LiCaHfNbO6 [F-43m]
functional: GGA-PBEsol
volume: 12.8 Å³/atom

SrCu2O2 [I41/amd], -1.6% (001) biaxial strain
functional: GGA-PBE
volume: 14.9 Å³/atom

YIr5 [P6/mmm]
functional: MACE-MPA-0 (machine-learned potential)
volume: 17.6 Å³/atom

LaNbO4 [P-4m2]
functional: SevenNet-0 (machine-learned potential)
volume: 12.6 Å³/atom
lab value: LaNbO4 (C2/c): volume 13.85 Å³/atom (diffraction)

ordered Ga0.25Al0.75N [C2/m]
functional: GGA-PBEsol
volume: 10.1 Å³/atom

Mg3Sn3S5Se [P3m1]
functional: PET-OMAD-S (machine-learned potential)
volume: 21.0 Å³/atom

BP [Fmm2]
functional: PBE+D2
volume: 15.6 Å³/atom
lab value: BP (F-43m): volume 11.77 Å³/atom (diffraction)

KNi2PBr [I4mm], pressure: 2 GPa
functional: LAK
volume: 20.0 Å³/atom

Ti4Pd7Ge6 [Im-3m]
functional: GGA-PBEsol
volume: 15.4 Å³/atom

Ti3MoCN [Imm2], +1.5% [010] uniaxial strain
functional: CHGNet 0.3.0 (machine-learned potential)
volume: 12.8 Å³/atom

HfPtS2Te2 [Cm]
functional: GGA-PBEsol
volume: 23.6 Å³/atom

layered LiCoO2, +1% [0001] uniaxial strain
functional: PET-OMAD-S (machine-learned potential)
volume: 8.0 Å³/atom
lab value: unstrained LiCoO2 (R-3m): volume 8.04 Å³/atom (298 K, diffraction)

BaTaO3 [Pm-3m]
functional: r²SCAN
volume: 13.7 Å³/atom

Ru2Co3Al5 [P-6m2]
functional: PET-OMat-S (machine-learned potential)
volume: 13.9 Å³/atom

InSbSe3 [Immm]
functional: MACE-MPA-0 (machine-learned potential)
volume: 26.5 Å³/atom

Li2RhAlO4 [P-3m1]
functional: SCAN
volume: 10.6 Å³/atom